DFT results

PBE predicts that monoclinic Ge2SSe (P2_1/m) (-2.4% uniaxial strain along [100], other dimensions held) has an effective mass of electrons of 0.23 mₑ.
PBE gives monoclinic SnGeSi4N8 (Pm) an effective mass of electrons of 0.42 mₑ.
PBEsol gives monoclinic GaPN2O (Cm) (-1.5% biaxial strain in the (001) plane) an energy difference ΔE with respect to the unstrained lattice of 5.945 meV atom⁻¹ and a mean biaxial stress (tension positive) of -5.215 GPa.
r2SCAN0 gives ScAl3N4 (Pm-3m) (+1% uniaxial strain along [110]) a computed E_g^dir of 4.460 eV.
MACE-MPA-0 (machine-learned potential) predicts that Ge2CdZnO4 (Cm) (remark: without LO-TO splitting) has a highest-frequency Γ mode without LO–TO splitting of 557 cm-1.
PBEsol predicts that CdZnTe2 (P3m1) (remark: without LO-TO splitting) has a highest-frequency Γ mode without LO–TO splitting of 176 cm-1.
PET-MAD-S 1.6 (machine-learned potential) gives Sc3InN4 (I4/mmm) (+2% biaxial strain in the (001) plane) an energy difference ΔE with respect to the unstrained lattice of 10.04 meV atom⁻¹ and a mean biaxial stress (tension positive) of 6.628 GPa.
PBE gives a two-dimensional structure of Bi2Te2S (+3.6% uniaxial strain along a shortest lattice vector, other dimensions held) an IP of 5.58 eV.
SevenNet-0 (machine-learned potential) gives rhombohedral Ge2ZrTiO6 (R3m) a mean atomic volume of 13.8 Å3/atom.
LDA predicts that sapphire (aluminium oxide) (remark: doubtful: it includes the strain energy of another functional's geometry) has an enthalpy of formation of -3.39 eV atom⁻¹. As measured, it has a formation enthalpy of -1675.7 kJ/mol, or -3.4735 eV/atom (corundum, single crystal, 298.15 K, combustion calorimetry).
PBE gives skutterudite LaRu4P12 (-1% biaxial strain in the (001) plane) a mean atomic volume of 15.5 Å3/atom.
SevenNet-l3i5 (machine-learned potential) predicts that orthorhombic Ag2AlGaSe4 (Ama2) has a maximum zone-centre vibrational frequency of the computational cell of 348.4 cm-1 and a ΔE relative to the I-4 configuration of 69.63 meV atom⁻¹.
MACE-MPA-0 (machine-learned potential) gives orthorhombic CrTi2HfN4 (Pmmm) (remark: without LO-TO splitting) a highest-frequency Γ mode without LO–TO splitting of 498 cm-1.
PBE predicts that monoclinic aluminium tantalate (P2/c) (remark: doubtful: it includes the strain energy of another functional's geometry) has a total-energy difference E − E_P-4m2 of -200.8 meV atom⁻¹.
LDA gives TaNbO4 (Cmmm) a D(E) averaged from about 0.2 eV below to about 0.2 eV above E_F of 0.464 states/eV per atom.
MACE-MPA-0+D3(BJ) (machine-learned potential) predicts that orthorhombic Ga3As2Sb (Imm2) (-3% biaxial strain in the (100) plane, other dimensions held) has a minimum optical phonon frequency ω_min at the Γ point (imaginary modes negative) of 60.51 cm-1.
GFN1-xTB (tight binding) gives orthorhombic W2SSe3 (Pmn2_1) (-1.5% biaxial strain in the (001) plane) a mean atomic volume of 17.9 Å3/atom.
PBE0 predicts that gallium(III) phosphide has a computed E_g^dir of 3.502 eV. When it is measured, the smallest direct gap is 2.76 eV (300 K).
MS2 predicts that tetragonal HfTiCN (P4/mmm) has an enthalpy of formation of -1.43 eV atom⁻¹.
MACE-MPA-0 (machine-learned potential) gives hexagonal BaCuBi (P6_3/mmc) (at 1 GPa) a mean atomic volume of 30.1 Å3/atom. Experiment gives BaCuBi (P63/mmc) at ambient pressure a volume of 30.43 Å³/atom (diffraction).
rVV10 gives hexagonal boron nitride (P-6m2) (remark: without LO-TO splitting) a highest-frequency Γ mode without LO–TO splitting of 1329 cm-1. As measured, BN (hexagonal, P63/mmc) has a highest zone-centre phonon of 1370 cm⁻¹ (Lorentz oscillator parameters from literature infrared data).
r2SCAN predicts that a sheet of LaYGeI2 (-0.75% biaxial strain in its plane) has a hole effective mass m_h* harmonically averaged over directions of 0.532 mₑ, an energy difference ΔE with respect to the unstrained lattice of 1.113 meV atom⁻¹ and an average in-plane stress (tensile positive) of -0.659 N/m.
PBEsol0 gives trigonal CdHgSSe (P3m1) a computed E_g^dir of 1.172 eV.
PBE predicts that rhombohedral potassium hexafluorobromate (R-3) (remark: doubtful: it includes the strain energy of another functional's geometry) has an enthalpy of formation of -1.56 eV atom⁻¹.